formula	symmetry	case	experiment	method	remark	result
GdSn3	P4/mmm	-	-	PBE	-	computed electronic band gap 0.00 eV
MgZnGe₂O₆	R3	(0001)-plane biaxial strain: +1.5%	-	PBEsol	-	relative change in the (0001) interplanar spacing -0.950 %
InB₃N₄	Pmm2	1.5 GPa	-	GFN1-xTB (tight binding)	doubtful: it relaxed to a cell whose proportions differ from the given one's by over 8%	cell volume per atom 10.4 Å³ per atom
Sr₂HgMoO₆	Fm3̄m	7.5 GPa	-	PBE	-	lattice constant a 8.258 Å; ρ_calc 6.696 g/cc; mean nearest-neighbour distance 2.135 Å; average of the 6 shortest interatomic distances from the Hg site 2.234 Å
MgS2	R-3m	started as C2/m	-	r2SCAN	without LO-TO splitting	top zone-centre optical mode 522 cm^-1
NiS (nickel(II) sulfide)	P4₂/m	-	NiS (R3m): volume = 13.96 Å³/atom (diffraction)	PBE	-	cell volume per atom 14.7 Å³ per atom
SnO₂ (tin dioxide)	P4₂/nmc	-	SnO2 (rutile, P42/mnm): highest zone-centre phonon = 782 cm⁻¹ (single crystal, B2g, Raman active)	PW91	without LO-TO splitting	top zone-centre optical mode 687 cm^-1
Ga₅NSb₄	Imm2	-	-	PBE	-	ρ_calc 5.530 g/cc; mean nearest-neighbour distance 2.413 Å; lattice constant a 4.185 Å; unit-cell edge length b 21.06 Å; length of lattice vector c 5.791 Å; average of the 4 shortest interatomic distances from the N site 2.148 Å
AlCu	P4/nmm	using the NiCu cell parameters	-	optB88-vdW	-	near-Fermi-level density of states (DOS, window half-width ≈ 0.2 eV) 0.328 states/eV per atom; average v_F 8.772 10⁵ m/s
MoW₂S₆	-	2D sheet	-	LDA+SOC	-	computed electronic band gap 1.60 eV
Rb₃Cl₂Br	P6̄m2	-	-	r2SCAN	-	electron effective mass 0.42 mₑ
MnNiAgGe	F4̄3m	-	-	PBE	-	near-Fermi-level density of states (DOS, window half-width ≈ 0.2 eV) 0.445 states/eV per atom; average v_F 4.847 10⁵ m/s; spin polarization ratio near the Fermi energy 1.08 %; largest atomic spin magnetic moment 3.952 Bohr magnetons
Hf₅N₅O₂	C2/m	+1.6% biaxial strain in (001), no Poisson relaxation	-	PBE	-	computed electronic band gap 0.00 eV
Fe2S3O12	R-3	+1% biaxial strain in the (0001) plane	unstrained Fe2S3O12 (monoclinic, P21/c): ordered moment = 4.52 μB (for Fe, neutron diffraction)	PBEsol	-	largest atomic spin magnetic moment 4.048 Bohr magnetons; E_strained − E_unstrained 0.273 meV atom⁻¹; average in-plane stress (tensile positive) 0.613 GPa
SnSi3O8	Cmmm	on the lattice of GeSi3O8	-	PBEsol	-	computed electronic band gap 4.40 eV
cubic perovskite SrNbO3	Pm-3m	-2.25% biaxial strain in the (001) plane, other dimensions held	-	r2SCAN	doubtful	near-Fermi-level density of states (DOS, window half-width ≈ 0.2 eV) 0.231 states/eV per atom